DFT results

| compound | symmetry | system | experiment | theory | remark | result |
|---|---|---|---|---|---|---|
| SrPt4In | F-43m | Tl dopant on an In site (Tl_In), substituted fraction x = 1/4 | - | LDA | - | ΔE_sub 0.3 eV |
| Mo6CuPt | Pm-3 | - | - | MS2 | doubtful | density of states N(E) averaged over approximately EF ± 0.4 eV 0.917 states/eV per atom |
| PtRh2S4 | I41/amd | As substituting for S, 1 in 16 | - | GGA-PBEsol | - | density of states N(E) averaged over approximately EF ± 0.4 eV 0.501 states/eV per atom |
| gallium | Cmcm | - | volume 18.68 Å³/atom (257 K, diffraction) | GGA-PBEsol | - | V/N 18 Å3/atom |